Computed values

- B2 CuPd (space group Pm-3m): SevenNet-0 (machine-learned potential) volume per atom 13.7 A^3/atom [observed: volume 13.34 Å³/atom (diffraction)]
- orthorhombic Ag2CuIn (space group Pmm2): PBEsol DOS near EF (about ±0.2 eV) 0.341 states/eV per atom
- rhombohedral In2Al2P3As (space group R3m), -3.6% biaxial strain in the (0001) plane, other dimensions held: RPBE conduction-band effective mass 0.29 m0
- rhombohedral La2HgSnO6 (space group R-3): PBE volume per atom 15.5 A^3/atom
- SnPt2Te6 (space group P-3m1), -1.6% uniaxial strain along [0001]: optB88-vdW volume per atom 28.5 A^3/atom
- rhombohedral Ga7P4As3 (space group R3), -0.5% biaxial strain in the (0001) plane: PBEsol energy relative to the unstrained structure 0.579 meV/atom, mean in-plane stress σ∥ (positive = tensile) -0.899 GPa
- tetragonal Pb2ZrSnO6 (space group P4/mmm), at 8 GPa: WC computed Eg (direct) 2.390 eV
- tetragonal VO2F (space group P4/mmm), on the lattice of NbO2F: LDA magnetic moment per atom 0.00 μB/atom
- Ba2FeNbO6 (space group P4/mmm), +3.6% uniaxial strain along [001], other dimensions held: AM05+U (remark: not the ground state) magnetic moment per atom 0.50 μB/atom
- wurtzite GaN (space group P63mc), -1.5% uniaxial strain along [0001]: PBE+D3(BJ) energy relative to the unstrained structure 2.777 meV/atom, applied uniaxial stress (σ > 0 for tension) -5.034 GPa
- Ti (space group P6/mmm): PBEsol bulk modulus B0 120 GPa [observed: bulk modulus 107 GPa (equation of state from high pressure-temperature diffraction)]
- hexagonal MoAg (space group P-6m2): PBEsol volume per atom 15.9 A^3/atom
- TiSi3O8 (space group C2/m): LDA orientationally averaged effective hole mass (harmonic average) 1.534 m0
- TlGa3AlAs5 (space group R3m): PBEsol formation energy per atom -0.21 eV per atom
- trigonal Hf3V2Se10 (space group P-3m1): PBE+D3(BJ) volume per atom 22.1 A^3/atom
- SnO2, 2D sheet: PBE average in-plane Young's modulus Y2D 108.0 N/m
- hexagonal GaNbC2 (space group P63mc), -1.5% biaxial strain in the (11-20) plane: PBEsol out-of-plane strain normal to (11-20) 1.517 %
- rhombohedral AgNiPBr (space group R3m), at 4.5 GPa: PET-OMAD-S (machine-learned potential) volume per atom 16.8 A^3/atom
- BaSrHf2O6 (space group Fm-3m), +1% biaxial strain in the (111) plane, other dimensions held: PBE computed band gap 3.53 eV
- trigonal Ni5CuSn6 (space group P-3m1): r²SCAN volume per atom 17.2 A^3/atom
- trigonal Ge2C (space group P-3m1): PET-OMAD-S (machine-learned potential) lowest optical phonon frequency at Γ (imaginary shown as negative) 80.98 cm-1
- tetragonal Cs2ClBr (space group P4/mmm): PBEsol (remark: without LO-TO splitting) highest optical phonon frequency at Γ 122 cm-1
- tetragonal Mn2NiZn (space group P4/mmm), +1% uniaxial strain along [100]: PBE magnetic moment per atom 1.90 μB/atom
- rhombohedral AuCrS2 (space group R3m): MACE-MPA-0 (machine-learned potential) volume per atom 18.5 A^3/atom [observed: volume 18.78 Å³/atom (diffraction)]